Computed values

TlAg3Se2 (space group C2/m, #12) was studied in PBE, where its V/N equals 24.6 Å3/atom. CdGa2GeN4 (space group I-4, #82) was studied in r²SCANh, where its V/N equals 12.1 Å3/atom. Cd3AsI3 (space group Pm, #6) was studied in r2SCAN, where its V/N equals 38.1 Å3/atom. TaTeCl (space group P31m, #157) was studied in r²SCAN+rVV10, where its V/N equals 25.4 Å3/atom. Within r2SCAN, LiVO2 (space group Cm, #8) is found to have a V/N of 8.9 Å3/atom. Na2W2O7 (space group C2/m, #12) was studied in PBE, where its V/N equals 17.0 Å3/atom. Measurements on Na2W2O7 (Cmce) find a volume of 14.36 Å³/atom (diffraction). Within HSE06, PbBiO2I (space group Cmcm, #63) is found to have a V/N of 22.8 Å3/atom. Within r²SCANh, AcCuOSe (space group P4/nmm, #129) is found to have a V/N of 19.4 Å3/atom. Within r2SCAN, Si2BON3 (space group R32, #155) is found to have a V/N of 12.0 Å3/atom. NaLi2F3 (space group Cmc21, #36) was studied in r2SCAN, where its V/N equals 11.4 Å3/atom. Cs2CdI2Cl2 (space group I4/mmm, #139) was studied in HSEsol, where its V/N equals 37.8 Å3/atom. Cs3Cr4O12 (space group R3) was studied in r²SCAN+rVV10, where its V/N equals 16.9 Å3/atom. Within r2SCAN, LiSrScAs2 (space group I-4m2, #119) is found to have a V/N of 23.7 Å3/atom. Within r2SCAN, RbAuTe (space group Pmma, #51) is found to have a V/N of 37.1 Å3/atom. In experiments on RbAuTe (Pmma), the volume is 36.20 Å³/atom (diffraction). WReO4 (space group P21) was studied in r2SCAN, where its V/N equals 10.9 Å3/atom. Li3CrI6 (space group C2/m, #12) was studied in r²SCAN+rVV10, where its V/N equals 29.9 Å3/atom. Within r2SCAN, ScCo4Pd (space group P-6m2, #187) is found to have a V/N of 13.9 Å3/atom. Within PBE, Y4Cu7Be2Si7 (space group P1, #1) is found to have a V/N of 15.4 Å3/atom. Within r²SCAN+U, NiMn2TiO6 (space group R3, #146) is found to have a V/N of 10.2 Å3/atom. Within HSEsol, Ba4Al5Te11I (space group I-4, #82) is found to have a V/N of 35.0 Å3/atom. AgFeCl6 (space group P21/m, #11) was studied in r²SCAN+U+rVV10, where its V/N equals 22.9 Å3/atom. Cs5BaAs2I (space group Cccm, #66) was studied in PBE, where its V/N equals 54.4 Å3/atom. Within r2SCAN, Li2C2O4 (space group P-1, #2) is found to have a V/N of 9.8 Å3/atom. Within r2SCAN, Ta5SnSi2 (space group Fmmm, #69) is found to have a V/N of 16.8 Å3/atom. Within r²SCAN+rVV10, SrSO4·H2O (space group C2/c) is found to have a V/N of 13.8 Å3/atom. Within HSE06, ZnC2O4 (space group P21/c) is found to have a V/N of 10.9 Å3/atom. Within r2SCAN, Sr2CaMoO6 (space group R3) is found to have a V/N of 14.7 Å3/atom. Experiment gives Sr2CaMoO6 (P21/c) a volume of 13.79 Å³/atom (diffraction). Within r²SCAN+rVV10, Sr2NbMoO6 (space group I4/m) is found to have a V/N of 12.9 Å3/atom. NaAu3Si2 (space group P6/mmm, #191) was studied in PBE, where its V/N equals 20.2 Å3/atom. Ba2Zr3F16 (space group P-1, #2) was studied in PBE0, where its V/N equals 20.7 Å3/atom. Within PBEsol, CoSe (space group P4/nmm, #129) is found to have a V/N of 17.1 Å3/atom. Experimentally, CoSe (P63/mmc) has a volume of 15.12 Å³/atom (diffraction). Na2CaC (space group Fm-3m, #225) was studied in r²SCAN+rVV10, where its V/N equals 16.9 Å3/atom.